According to WC, Cu2Sb-type manganese aluminum germanide has a total magnetic moment per atom of 0.7 μ_B/atom. When it is measured, the saturation moment per atom is 0.567 μB (Cu2Sb type).
According to rVV10, Ca3Mn2O5 in Immm has a total magnetic moment per atom of 0.6 μ_B/atom.
According to HISS, wolframite-type nickel tungstate (remark: not the ground state) has a total magnetic moment per atom of 0.3 μ_B/atom.
At the r2SCAN level, CaFeOS in P2_1, monoclinic (-2.4% biaxial strain in the (100) plane) shows a total magnetic moment per atom of 0.0 μ_B/atom.
At the r2SCAN level, Mg2EuAs2 in P-3m1, trigonal (-0.5% biaxial strain in the (0001) plane) shows a total magnetic moment per atom of 1.4 μ_B/atom.
According to r2SCAN+SOC, cubic BaFeO3 in Pm-3m (at 3 GPa) has a total magnetic moment per atom of 0.8 μ_B/atom. When BaFeO3 (cubic perovskite, Pm-3m) at ambient pressure is measured, the saturation moment per atom is 0.7 μB (powder, in a saturating field, magnetisation).
At the r2SCAN+D3(BJ) level, MgTi2Au3 in P4/mmm, tetragonal shows a total magnetic moment per atom of 0.3 μ_B/atom.
According to optB86b-vdW, FePtNi10 in C2/m has a total magnetic moment per atom of 0.8 μ_B/atom.
At the HSE06 level, Nb2Mn3Ge in R-3m shows a total magnetic moment per atom of 2.0 μ_B/atom.
According to vdW-DF-cx, MnIrBr6 in R-3 has a total magnetic moment per atom of 0.0 μ_B/atom.
At the PBEsol+SOC level, TiCoGe in P-62m, hexagonal shows a total magnetic moment per atom of 0.0 μ_B/atom.
At the AM05 level, CrAg8 in I4/mmm shows a total magnetic moment per atom of 0.5 μ_B/atom.
At the PBEsol+SOC level, Na2MnSnI6 in R3 shows a total magnetic moment per atom of 0.5 μ_B/atom.
At the PBEsol level, Co2NiAl in P4/mmm, tetragonal shows a total magnetic moment per atom of 0.7 μ_B/atom.
According to HSE06, La2Fe2O3S2 in I4/mmm, tetragonal has a total magnetic moment per atom of 0.9 μ_B/atom.
According to r2SCAN+SOC, VCu3 in Pm-3m, cubic (on the lattice of VIr3) has a total magnetic moment per atom of 0.9 μ_B/atom.